Crystal & Symmetry & Case & Theory & Remark & Result & experiment \\
\hline
Ti4VN4 & I4/m & - & DFT-LDA & doubtful: it includes the strain energy of another functional's geometry & formation energy -2.0 eV per atom & - \\
F2 O6 P2 Pb1 & P$\bar{3}$ & - & SevenNet-0+D3(BJ) (machine-learned potential) & doubtful: it relaxed to a cell whose proportions differ from the given one's by over 8% & formation energy -2.0 eV per atom & - \\
Fe3Si2 & R-3m & -2.25% biaxial strain in the (0001) plane, other dimensions held & r2SCAN meta-GGA & - & net magnetic moment 1.2 μB per atom & - \\
Y-Hf-Rh compound Y$_4$HfRh$_5$ & P4/mmm & - & PET-OMat-S (machine-learned potential) & - & shear modulus (Hill average) 38.35 GPa; Young's modulus (Hill average) 103.7 GPa; elastic constant C11 172.3 GPa; elastic constant C12 87.38 GPa; elastic constant C13 94.48 GPa; elastic constant C33 159.0 GPa & - \\
B-type Sc$_2$O$_3$ & C2/m & - & r2SCAN meta-GGA & - & mean electron effective mass 1.83 electron masses & - \\
Ru-Cu compound Ru$_4$Cu & Immm & - & r2SCAN meta-GGA & - & lattice constant a 2.692 Å; lattice constant b 3.725 Å; lattice constant c 13.24 Å; density 11.70 g/cm³; mean distance to the nearest neighbour 2.593 Å; shortest distance from Ru to its first shell of neighbours 2.580 Å & - \\
Y-Fe-Ni compound YFe$_3$Ni$_2$ & P6/mmm & - & PET-OMat-S (machine-learned potential) & - & lowest optical phonon at the zone centre (negative if imaginary) 115.9 cm⁻¹ & - \\
O4 Se1 Te1 & C2 & - & rev-vdW-DF2 & - & volume 16 Å³ per atom & O4 Se1 Te1 (P1): volume = 15.14 Å³/atom (diffraction) \\